rev-vdW-DF2 run on C (Fmmm), isolated sheet, N = 3 layers finished: work function Φ = 4.45 eV [lab value: C (graphene, P63/mmc): work function 4.6 eV (monolayer)]
PBEsol run on ZnO, (10-10) film, about 8 Å thick, with Se for the outermost O finished: work function Φ = 4.12 eV
r2SCAN run on O3-KCrS2, (11-20) facet, 3.6 Å thick film finished: work function Φ = 3.46 eV
PBE run on CoNi3B2 (Fmm2), (110) facet, 5.4 Å thick film finished: work function Φ = 4.81 eV
PBEsol run on CuTe, chlorine substituting for tellurium (Cl_Te) in a sheet, 12.5% Cl doping (remark: doubtful) finished: work function Φ = 4.61 eV
optB88-vdW run on SnGeSb4Te8, lead substituting for antimony (Pb_Sb) (site 3 of 4) in a sheet, 25% Pb doping (remark: doubtful) finished: work function Φ = 5.00 eV
LDA run on D022 TiAl3, (100) facet, 7.7 Å thick film finished: work function Φ = 4.42 eV
PBEsol run on PdAu3, thin (111)-oriented layer, thickness ≈ 9 Å, Cd substituted for the outermost Au finished: work function Φ = 4.56 eV
PBE run on ZrTiN2 (R-3m), (10-10) facet, 4.5 Å thick film finished: work function Φ = 3.92 eV
LDA run on L12 FeNi3 (Pm-3m), (111) facet, 4.0 Å thick film finished: work function Φ = 5.14 eV
PBE run on BP (R-3m), (11-20) surface, 4.8 Å film finished: work function Φ = 5.43 eV
PBE+D3(BJ) run on BaMg2Tl (Fm-3m), (110) facet, 8.1 Å thick film finished: work function Φ = 3.10 eV
PBEsol run on TaNbS4, isolated sheet finished: work function Φ = 6.05 eV
LDA run on TiSnS4 (C2/m), isolated sheet, N = 2 layers finished: work function Φ = 6.52 eV
PBEsol run on BaSb2 (C2/m), (010) surface, 10.3 Å film finished: work function Φ = 3.39 eV
PBEsol run on HfWCN (P3m1), (11-20) facet, 8.9 Å thick film finished: work function Φ = 4.22 eV
PBEsol run on C49 TiSi2 (Cmcm), (001) facet, 8.9 Å thick film finished: work function Φ = 4.55 eV [lab value: TiSi2 (Fddd): work function 4 eV]
LDA run on HfZrSe3Te (Pm), sheet, 3 layers finished: work function Φ = 5.27 eV
PBE run on In2PAs (R-3m), (11-20) facet, 7.8 Å thick film finished: work function Φ = 4.71 eV
LDA run on TiSnSe4 (P2/m), isolated sheet, N = 2 layers finished: work function Φ = 5.95 eV
PBEsol run on TiNbRu2 (Fm-3m), (110) surface, 8.7 Å film finished: work function Φ = 4.55 eV
PBEsol run on Ru, (0001) film, about 9 Å thick finished: work function Φ = 5.31 eV
PBE run on CoFe (Cmmm), (100) facet, 8.3 Å thick film finished: work function Φ = 3.67 eV
PBE run on LiAg2Cd, (110) film, about 9 Å thick, with Pb for the outermost Cd finished: work function Φ = 3.85 eV
r2SCAN run on Mn3Ir, thin (0001)-oriented layer, ~8 Å thick finished: work function Φ = 4.99 eV
r2SCAN run on NiAuSn8 (C222), (010) facet, 5.8 Å thick film finished: work function Φ = 4.32 eV
PBE run on Ni2TlSe2 (I4/mmm), (100) facet, 7.6 Å thick film finished: work function Φ = 4.34 eV
r2SCAN run on Pt3In2 (P63/mmc), (0001) facet, 13.7 Å thick film finished: work function Φ = 4.76 eV
PBEsol run on InSbSe3, neutral Sb-on-Se antisite (next to 3 In and 3 Sb) in a sheet, 35-atom cell (remark: doubtful) finished: work function Φ = 5.72 eV
r2SCAN+rVV10 run on Hf2ZrTi2N5 (Imm2), (010) surface, 4.4 Å film finished: work function Φ = 2.95 eV
r2SCAN run on MnSe2, thin (001)-oriented layer, thickness ≈ 9 Å, Te substituted for the outermost Se finished: work function Φ = 4.74 eV
LAK run on CdO (Fm-3m), (110) surface, 11.7 Å film finished: work function Φ = 4.99 eV